DFT results

orthorhombic MoNb (010) in Cmmm, No. 65, 9.2-Å-thick slab | PBE | WF: 4.46 eV
tetragonal NbTiO₄ (100) in I4̄m2, No. 119, 5.9-Å-thick slab | PBEsol | total magnetic moment per atom: 0.05 Bohr magnetons per atom
In in I4/mmm, (001) surface, 11.3 Å film | LDA | WF: 4.22 eV [experiment: In (I4/mmm): work function = 4.12 eV]
In2GaAl3Sb2As4 in Cm | PBEsol | conduction-band effective mass: 0.04 mₑ
zinc-blende Si₀.₅Ge₀.₅ in F4̄3m, No. 216, substitutional O impurity at the Ge site (O_Ge), substitution level 1/16 | SevenNet-0 (machine-learned potential) | substitution energy E_sub: -0.84 eV
A15 AlV₃ | r2SCAN | largest local magnetic moment (spin contribution): 0.501 μB
1H-AlCaSi (112̄0), 10.5-Å-thick slab | PBE (remark: doubtful: it includes the strain energy of another functional's geometry) | surface formation energy: 0.99 J m-2
zircon-type hafnium silicate (110), 9.3-Å-thick slab | HSE06@PBE | IP: 9.19 eV
orthorhombic WCoP (001) in Pnma, No. 62, 10.0-Å-thick slab | r2SCAN | WF: 4.31 eV
trigonal AlInSbAs in P3m1, No. 156 | r2SCAN+D3(BJ)-ATM | computed Eg (direct): 0.396 eV
orthorhombic ThBaBr₆ in Pmma, No. 51, substitutional Sc impurity at the Th site (Sc_Th), substitution level 1/4 | rVV10 (remark: doubtful) | M_tot per cell: 0.439 μB | largest local magnetic moment (spin contribution): 0.054 μB
trigonal HfSSe in P3m1, No. 156, 2D sheet, 3-layer-thick film | r2SCAN+rVV10 (remark: doubtful) | IP: 6.17 eV
monoclinic FeTeS (001) in P2₁/c, No. 14, 8.9-Å-thick slab | PBE (remark: doubtful) | average nearest-neighbour interatomic distance: 2.293 Å | film thickness measured between the outermost atomic centers: 8.128 Å | closest atom–atom distance: 2.124 Å
rhombohedral Pb₅SSe₂Te₂ (112̄0) in R3m, No. 160, 6.6-Å-thick slab | MACE-MPA-0 (machine-learned potential) | surface formation energy: 0.35 J m-2
trigonal MnCdTe₂ (112̄0) in P3̄m1, No. 164, 6.1-Å-thick slab | PBEsol | WF: 4.69 eV
Ge2Sb4SeTe7 in Cm, sheet, 1 layer | r2SCAN+rVV10 (remark: doubtful) | IP: 5.16 eV
monoclinic ordered Sn₁.₅Ge₁.₅N₄ in Pm, No. 6, neutral vacancy on the Ge sublattice (V_Ge) (site 1 of 3), supercell size: 28 atoms | PBE | M_tot per cell: 4.002 μB | largest local magnetic moment (spin contribution): 0.684 μB
Au in Fm-3m, neutral H interstitial, 27-atom cell | PBEsol | largest atomic shift in the host crystal: 0.093 Å
trigonal AgScP₂S₆ in P3̄1c, No. 163 | LDA | conduction-band effective mass: 1.88 mₑ
ZrOs2 in P63/mmc, (10-10) surface, 9.0 Å film | r2SCAN | WF: 3.98 eV
orthorhombic Ni₇Pt₅Mn₄ in Cmm2, No. 35 | PET-OMat-S (machine-learned potential) | volume per atom: 12.9 Å3/atom
cubic lanthanum aluminate in Pm3̄m, No. 221 | r2SCAN | volume per atom: 10.8 Å3/atom [experiment: volume = 11.08 Å³/atom (diffraction)]
FeB-type hafnium monosilicide (001), 7.9-Å-thick slab | PBE | WF: 4.03 eV
hexagonal GaMn₃ (0001) in P6₃/mmc, No. 194, 6.1-Å-thick slab | LDA | WF: 5.11 eV